TiO$_2$ (space group Fd$\bar{3}$m), +3% equibiaxial strain in (001) by PBE0 → computed smallest direct gap 5.236 eV; vs observed: unstrained TiO2 (anatase, I41/amd): smallest direct gap = 3.5 eV
InNbO4 (space group P-4m2), at 4 GPa by PBE0@PBE → computed smallest direct gap 5.094 eV
ordered In$_{0.5}$Al$_{0.5}$P$_{0.5}$Sb$_{0.375}$As$_{0.125}$ (space group R3m), +0.5% equibiaxial strain in (0001) by DFT-LDA (remark: doubtful: the gap is so narrow that the bands may be crossed or inverted) → computed smallest direct gap 0.124 eV
1T-HfSe$_2$ (space group P$\bar{3}$m1), shear strain of +3.6% between the [11$\bar{2}$0] and [0001] directions by PBE0 → computed smallest direct gap 2.853 eV; vs observed: unstrained HfSe2 (1T, P-3m1): smallest direct gap = 2.02 eV (reflectivity)
RbPbI$_2$Br (space group Pmmm) by PBE0@PBE → computed smallest direct gap 3.576 eV
Ag$_2$HfMoO$_6$ (space group R$\bar{3}$) by HSE06@PBE → computed smallest direct gap 2.836 eV
Li$_6$NBr$_3$ (space group Fm$\bar{3}$m), under an applied pressure of 12 GPa by GW (G₀W₀@PBE) → computed smallest direct gap 3.775 eV
InS (space group Pnnm), shear strain of +1.5% between the [100] and [001] directions by MS2 → computed smallest direct gap 2.034 eV; vs observed: unstrained InS (Pnnm): smallest direct gap = 2.44 eV (single crystal, 300 K, optical measurements)